First-principles data

BST 50/50 (Amm2), under +2.4% shear between [010] and [001] / GGA-PBE (remark: doubtful) / m_h* (harmonic average over directions): 1.248 m_e
barium zirconium titanium oxide Ba2ZrTiO6 (P4/mmm), +4.5% [001] uniaxial strain, lateral dimensions fixed / GGA-PBEsol (remark: doubtful) / effective mass of electrons: 0.66 m_e
lithium palladium iodide Li2PdI6 (I4/mmm) / MACE-MPA-0 (machine-learned potential) (remark: doubtful: it relaxed to a cell whose proportions differ from the given one's by over 8%) / ΔH_f: -0.58 eV atom⁻¹
Cu2OSe (R-3m) / GGA-PBEsol / DOS within ~0.2 eV of E_F: 0.426 states/eV per atom / mean carrier speed at the Fermi energy: 5.443 10⁵ m/s
Zr2TiTaSi4 (Pmm2) / PET-OMat-S (machine-learned potential) / ΔH_f: -0.48 eV atom⁻¹
Cd2SeS (P-4m2), +2% [100] uniaxial strain / GGA-PBEsol / atomic volume: 26.6 Å³/atom
Zr2CN (C2/m) / GGA-PBE / minimum distance from Zr to its nearest neighbors: 2.309 Å / longest Zr–X distance (X = first-shell neighbor): 2.353 Å
InB3N4 (Pmm2) / rev-vdW-DF2 / atomic volume: 11.4 Å³/atom
HfSiC2 (P3m1) / SevenNet-0 (machine-learned potential) / lowest optical phonon frequency at Γ (imaginary shown as negative): 49.55 cm^-1
LiNb2O5 (Cmmm), +2.25% uniaxial strain along [010], other dimensions held / optB88-vdW / DOS within ~0.2 eV of E_F: 0.233 states/eV per atom / total energy per atom referenced to zero strain: 5.804 meV atom⁻¹ / uniaxial tensile stress (negative in compression): 6.030 GPa
NaBrF6 (R-3) / SevenNet-l3i5 (machine-learned potential) (remark: without LO-TO splitting) / highest optical phonon frequency at Γ: 552 cm^-1
ErGa2 intermetallic (P6/mmm), +1% (10-10) biaxial strain / GGA-PBEsol / c: 3.563 Å / D_calc: 8.604 g/cm³ / average nearest-neighbor distance: 2.702 Å / minimum distance from Ga to its nearest neighbors: 2.515 Å / longest Ga–X distance (X = first-shell neighbor): 2.536 Å / strain component in the direction normal to (10-10): -0.500 %; vs lab value: unstrained ErGa2 (P6/mmm): a = 4.18, c = 4.016 Å (diffraction)